DFT results

MgNb2Ni3 (P4/mmm)
functional: PBEsol
elastic stiffness coefficient c33: 222.8 GPa
elastic stiffness coefficient c44: 100.3 GPa
Poisson's ratio ν_H in the Hill approximation: 0.329
longitudinal wave speed c_L in a polycrystal: 5.517 km s⁻¹
polycrystalline shear wave velocity: 2.787 km s⁻¹
Θ_D (elastic): 388.7 K

AlBGa2N3P (Pm)
functional: LAK
m_e*: 0.28 m0

Al2O6W (P-31m), under biaxial strain of -1.2% in the (0001) plane
functional: AM05
direction-averaged optical dielectric constant: 5.267
isotropically averaged refractive index n(λ → ∞): 2.295
birefringence (n_e − n_o): 0.224

GeOSc2 (P63/mmc)
functional: MACE-MPA-0 (machine-learned potential)
bulk modulus: 121 GPa

GeHfO8Pb2 (Immm)
functional: PET-MAD-S 1.6+D3(BJ) (machine-learned potential)
bulk modulus: 183 GPa

IrRu (I41/amd)
functional: HSE06
calculated VBM–CBM gap: 0.00 eV

BaCaAuAs (F-43m), on the lattice of BaCaAuSb
functional: HSE12s
calculated smallest valence-to-conduction band gap at the same k-point: 1.128 eV

InZn (P63/mmc)
functional: PBEsol
calculated VBM–CBM gap: 0.00 eV

Al5CuZr (P4/mmm)
functional: MS2
DOS near E_F (about ±0.2 eV): 0.484 states/eV per atom

Cu2TlInSe4 (I-4)
functional: LDA
formation energy from the elements: -0.30 eV per atom

CrGaRu2 (Fm-3m)
functional: PBEsol
lowest ω_opt(Γ) (< 0 if imaginary): 198.3 1/cm

AsIn4P2Sb (P3m1), under biaxial strain of -1% in the (0001) plane
functional: PBEsol
strain energy per atom: 2.071 meV atom⁻¹
average of the two in-plane principal stresses (tension taken as positive): -1.193 GPa

AcAlTe2 (P21/m)
functional: PBEsol
remark: doubtful
direction-averaged optical dielectric constant: 15.53
isotropically averaged refractive index n(λ → ∞): 3.941

AgAu4In (C2/m), ε_[001] = +1.6%, uniaxial
functional: r2SCAN
V/N: 18.1 A^3/atom

AlLuS6Y2 (R3)
functional: LDA
formation energy from the elements: -1.90 eV per atom

Ru3Zn (P4/mmm)
functional: MACE-MPA-0 (machine-learned potential)
lowest ω_opt(Γ) (< 0 if imaginary): 129.8 1/cm

Au2BrCs3 (Immm)
functional: LDA
formation energy from the elements: -0.76 eV per atom

Bi4CdSn2Zn (I-4), pressurized to 4.5 GPa
functional: r2SCAN+SOC
V/N: 33.3 A^3/atom

TaTi2W5 (I4/mmm)
functional: PBEsol
lowest ω_opt(Γ) (< 0 if imaginary): 125.4 1/cm
phonon-limited in-plane resistivity ρ_ab at 300 K: 11.05 micro-ohm cm
ρ_c (phonon-limited, 300 K): 10.99 micro-ohm cm
dimensionless electron–phonon coupling λ_el-ph: 0.577
300 K electron mean free path: 5.673 nm

BCT-zinc monoxide
functional: PET-OMat-S (machine-learned potential)
V/N: 13.0 A^3/atom
lab value: ZnO (P63mc): volume 11.90 Å³/atom (293 K, diffraction)

Na3P2SbSr3 (P-62m)
functional: PET-OMAD-S (machine-learned potential)
V/N: 26.6 A^3/atom

BaGa2Sn3 (P6/mmm)
functional: r2SCAN
formation energy from the elements: -0.20 eV per atom

AlCaLaPt (R3m)
functional: HSE06
remark: doubtful: it includes the strain energy of another functional's geometry
formation energy from the elements: -0.75 eV per atom

InMgRh2 (P4/mmm)
functional: r2SCAN
remark: without LO-TO splitting
maximum zone-center phonon frequency (no LO-TO splitting): 310 1/cm

RhV8 (I4/mmm), ε_[001] = -1.2%, uniaxial
functional: r2SCAN
a: 8.957 Å
unit-cell parameter c: 2.952 Å
crystal density: 7.157 g/cc
average nearest-neighbor distance ⟨d_NN⟩: 2.553 Å
d_min(Rh–first shell): 2.602 Å
longest center-to-vertex distance in the Rh coordination polyhedron: 2.602 Å

LiLuOS (P4/nmm)
functional: r2SCAN
calculated VBM–CBM gap: 3.45 eV

Ca2GeMg2Sn (Imma)
functional: LDA
formation energy from the elements: -0.56 eV per atom

RbVF6 (R-3m)
functional: HSE06
calculated VBM–CBM gap: 5.12 eV

Ga2PdPt3Y2 (P3m1)
functional: PBEsol+DMFT
largest long-lived d-shell local moment in the paramagnetic state: 0.013 μB
maximum instantaneous local moment of a d shell: 0.734 μB
QP mass enhancement: 1.002

NbW (Cmmm), at 5 GPa
functional: r2SCAN
a: 3.196 Å
b-axis length: 4.527 Å
unit-cell parameter c: 4.540 Å
crystal density: 13.99 g/cc
average nearest-neighbor distance ⟨d_NN⟩: 2.771 Å
d_min(Nb–first shell): 2.771 Å

silicon(IV) fluoride (I-43m), pressurized to 6 GPa
functional: PET-MAD-S 1.6+D3(BJ) (machine-learned potential)
V/N: 11.7 A^3/atom
lab value: SiF4 (I-43m) at ambient pressure: volume 15.83 Å³/atom (diffraction)

MoWGe4 (Cmmm), at 9 GPa
functional: SCAN+rVV10
DOS near E_F (about ±0.2 eV): 0.143 states/eV per atom